Calculated properties

A substitutional Nb impurity at the Ta site (site 2 of 2) in Ta3Mo8 (No. 12) (1 in 9) was studied in rev-vdW-DF2, where its density of states N(E) averaged over approximately EF ± 0.4 eV equals 0.503 states/eV per atom.
A substitutional P impurity at the S site (next to 2 Mo and 1 Ta) in a sheet of TaMoS2Se2 (1 in 12) was studied in HSE, where its ΔE_sub equals 1.61 eV.
Within r²SCAN, a substitutional In impurity at the Ga site in Ba4SrGaAl5 (No. 187) (1 in 4) is found to have a cell length a of 6.037 Å, a c-axis length of 11.02 Å, a mean dopant–neighbour distance over the 5 closest atoms of 3.589 Å and a volume change per atom of 0.630 %.
Cd substituting for Cu in SrCuO2 (Cmcm) (1 in 8) was studied in r²SCAN, where its density of states N(E) averaged over approximately EF ± 0.4 eV equals 0.214 states/eV per atom.
The (110) facet of Sr2Ca2Mg (No. 139) (5.9 Å film) was studied in MACE-MPA-0 (machine-learned potential), where its surface energy per unit area equals 0.36 J m⁻².
Within SevenNet-0 (machine-learned potential), a neutral missing Sb atom (next to 3 Sn) in BaGaSnSb3 (No. 11) (24-atom cell, from the pure elements) is found to have an energy of formation of 0.42 eV.
The (110) facet of NiSn6Bi (No. 12) (3.4 Å film) was studied in DFT-LDA (remark: doubtful: it includes the strain energy of another functional's geometry), where its surface energy per unit area equals 0.71 J m⁻².
Within rVV10, a substitutional Cr impurity at the Pt site in PtTe (No. 166) (1 in 14) is found to have a density of states N(E) averaged over approximately EF ± 0.4 eV of 0.549 states/eV per atom, a spin polarization P close to the Fermi level of 3.64 %, a net magnetic moment of the simulation cell (spin only) of 2.597 μ_B and a largest single-site spin moment (m_max) of 2.755 μ_B.
A free-standing 2D crystal of NaTaOCl4 (No. 12) (2 layers) was studied in rev-vdW-DF2 (remark: doubtful: the cells may differ in a second way, such as a distortion that only some of them made, so their differences needn't come from the stated change), where its conduction-band effective mass equals 1.04 mₑ.
The (100) facet of Ca2Pb (No. 62) (11.0 Å film) was studied in HSEsol, where its E_vac − E_CBM equals 2.32 eV.
CdTiAlGa (No. 25) was studied in HISS, where its theoretical band gap Eg equals 0.00 eV.
Ta2RhCo (No. 47) was studied in r²SCAN, where its density of states N(E) averaged over approximately EF ± 0.4 eV equals 0.868 states/eV per atom, its polycrystalline shear modulus in the Voigt-Reuss-Hill approximation equals 48.36 GPa, its Young's modulus (Voigt–Reuss–Hill average) equals 136.2 GPa, its Voigt-Reuss-Hill Poisson ratio ν_VRH equals 0.408, its aggregate compressional wave velocity VP equals 4.601 km s⁻¹ and its vt (polycrystal) equals 1.813 km s⁻¹.
A neutral Se-on-Sn antisite defect (site 3 of 3) in CdSn5Se6 (No. 12) (36-atom cell) was studied in GGA-PBEsol, where its theoretical ε(lowest unoccupied) − ε(highest occupied) equals 0.000 eV.
A substitutional Sb impurity at the Al site in RuAl2 (No. 139) (1 in 32) was studied in r2SCAN+rVV10, where its ΔE_sub equals 2.32 eV.
Within HSE, the (10-10) facet of NbAu2 (No. 191) (12.0 Å film) is found to have an E_vac − EF of 5.35 eV.
A neutral Rh-on-Sc antisite defect in Sc3RhIn3Sn2 (No. 157) (27-atom cell) was studied in HSE, where its density of states N(E) averaged over approximately EF ± 0.4 eV equals 0.271 states/eV per atom.
A substitutional Bi impurity at the Sn site in a sheet of HfMoSn2Se8 (1 in 6) was studied in r²SCAN (remark: doubtful: a reported test of magnetic order or of stability may not show what is said of it), where its ΔE_sub equals 0.00 eV.
A substitutional P impurity at the C site (site 2 of 4) in SnSi5C6 (No. 146) (1 in 24) was studied in GFN1-xTB (tight binding), where its theoretical largest spacing between adjacent energy levels near the Fermi level equals 2.669 eV and its theoretical ε(lowest unoccupied) − ε(highest occupied) equals 0.000 eV.
Within HSE, a neutral As-on-Te antisite defect in a sheet of TeAsCl (36-atom cell) is found to have a theoretical largest spacing between adjacent energy levels near the Fermi level of 2.143 eV and a theoretical ε(lowest unoccupied) − ε(highest occupied) of 0.000 eV.
Within HSE, the (110) facet of half-Heusler ScNiSb (No. 216) (8.5 Å film) is found to have a theoretical band gap Eg of 0.50 eV. In the lab, bulk ScNiSb (F-43m) shows a band gap of 0.38 eV (Arrhenius fit of resistivity).
The (110) facet of Co3Pt4Cu (No. 123) (3.8 Å film) was studied in EAM (force field), where its surface energy per unit area equals 2.63 J m⁻².
Within r2SCAN+SOC, Sr2Pd3AsP2 (Immm) is found to have a density of states N(E) averaged over approximately EF ± 0.4 eV of 0.362 states/eV per atom.
Zr6N (P-31m) was studied in GGA-PBEsol, where its ΔEf equals -0.58 eV atom⁻¹.
Within HSE, a neutral missing Te atom in Y2PTe (No. 166) (28-atom cell) is found to have a density of states N(E) averaged over approximately EF ± 0.4 eV of 0.337 states/eV per atom.